formula; symmetry; system; method; average volume per atom [Å^3/atom]; lab value
orthorhombic MgCd₂S₃; Immm; -; PBEsol; 19.0; -
PbClBr; P4/nmm; -; PBEsol; 29.8; -
trigonal MgCd₃S₃Se; P3m1; +1.2% (0001) biaxial strain; AM05; 25.7; -
rhombohedral NaYS₂ (sodium yttrium sulfide); R3̄m; -; LDA; 21.3; volume 22.49 Å³/atom (302 K, diffraction)
rhombohedral SrMgS₂O₈; R3̄; -; PBEsol+D3(BJ); 11.3; -
tetragonal SrZn₂GaSi; I4mm; +2.4% [100] uniaxial strain; MACE-MPA-0 (machine-learned potential); 20.4; -
Pd7Ag; Fm-3m; -; r2SCAN; 15.2; -
HfTe; I41md; -; TM; 22.7; -
tetragonal InSbS₂; P4/mmm; -; LDA; 22.5; -
orthorhombic AgSn₄; Ccce; -; PBEsol; 25.0; -
LiAgGa2S4; I-42m; +1.2% biaxial strain in the (001) plane; HISS; 20.7; -
trigonal MgCd₇SSe₇; P3m1; -; r2SCAN; 28.1; -